C14H18O6 (P-1): theory against experiment

Volume
- expt.: 8.98 Å³/atom (296 K, diffraction)
- calculated, r2SCAN+rVV10: 8.21 Å³/atom